{"compound": "TeMoO6", "system": "2D form, on the lattice of WMoO6", "method": "PBEsol", "remark": "without LO-TO splitting", "maximum zone-center phonon frequency (no LO-TO splitting) [cm^-1]": 1027}
{"compound": "SnCdHgSe3", "space_group": "P3m1", "method": "LDA", "remark": "without LO-TO splitting", "maximum zone-center phonon frequency (no LO-TO splitting) [cm^-1]": 187}
{"compound": "AlGaTi2", "space_group": "Pmmm", "method": "PBE", "remark": "without LO-TO splitting", "maximum zone-center phonon frequency (no LO-TO splitting) [cm^-1]": 309}
{"compound": "MnPt8Fe7", "space_group": "Cmmm", "method": "SevenNet-0 (machine-learned potential)", "remark": "without LO-TO splitting", "maximum zone-center phonon frequency (no LO-TO splitting) [cm^-1]": 241}
{"compound": "Al2CoRu", "space_group": "Fm-3m", "method": "MACE-MPA-0 (machine-learned potential)", "remark": "without LO-TO splitting", "maximum zone-center phonon frequency (no LO-TO splitting) [cm^-1]": 335}
{"compound": "Fe6Al2C", "space_group": "P4/mmm", "method": "MACE-MPA-0 (machine-learned potential)", "remark": "without LO-TO splitting", "maximum zone-center phonon frequency (no LO-TO splitting) [cm^-1]": 599}
{"compound": "SrSi2", "space_group": "P-3m1", "method": "PBEsol", "remark": "without LO-TO splitting", "maximum zone-center phonon frequency (no LO-TO splitting) [cm^-1]": 416}
{"compound": "ZrSiS", "space_group": "P4/nmm", "system": "-0.8% biaxial strain in the (110) plane", "method": "PET-MAD-S 1.6 (machine-learned potential)", "remark": "without LO-TO splitting", "maximum zone-center phonon frequency (no LO-TO splitting) [cm^-1]": 344, "experimental value": "unstrained ZrSiS (tetragonal PbFCl-type, P4/nmm): highest zone-centre phonon 347 cm⁻¹ (single crystal, 300 K, Raman spectroscopy)"}
{"compound": "2H-InCuO2", "system": "+1.6% biaxial strain in the (11-20) plane", "method": "PET-MAD-S 1.6+D3(BJ) (machine-learned potential)", "remark": "without LO-TO splitting", "maximum zone-center phonon frequency (no LO-TO splitting) [cm^-1]": 692, "experimental value": "unstrained InCuO2 (3-layer polytype, R-3m): highest zone-centre phonon 678 cm⁻¹ (powder, Raman)"}
{"compound": "NiTiZnO4", "space_group": "Imma", "method": "PET-OMat-S (machine-learned potential)", "remark": "without LO-TO splitting", "maximum zone-center phonon frequency (no LO-TO splitting) [cm^-1]": 670}
{"compound": "NbTaLi2O6", "space_group": "R-3", "method": "vdW-DF", "remark": "without LO-TO splitting", "maximum zone-center phonon frequency (no LO-TO splitting) [cm^-1]": 851}
{"compound": "Ag2Y", "space_group": "I4/mmm", "system": "on the lattice of ScAg2", "method": "PBE", "remark": "without LO-TO splitting", "maximum zone-center phonon frequency (no LO-TO splitting) [cm^-1]": 204}
{"compound": "AlGaSb2", "space_group": "P-4m2", "method": "MACE-MPA-0+D3(BJ) (machine-learned potential)", "remark": "without LO-TO splitting", "maximum zone-center phonon frequency (no LO-TO splitting) [cm^-1]": 300}
{"compound": "HgCa3O4", "space_group": "P4/mmm", "method": "SevenNet-l3i5 (machine-learned potential)", "remark": "without LO-TO splitting", "maximum zone-center phonon frequency (no LO-TO splitting) [cm^-1]": 488}
{"compound": "Pb4S2SeTe", "space_group": "P3m1", "method": "LDA", "remark": "without LO-TO splitting", "maximum zone-center phonon frequency (no LO-TO splitting) [cm^-1]": 229}
{"compound": "Y2GaBP4", "space_group": "Pm", "method": "PET-MAD-S 1.6 (machine-learned potential)", "remark": "without LO-TO splitting", "maximum zone-center phonon frequency (no LO-TO splitting) [cm^-1]": 696}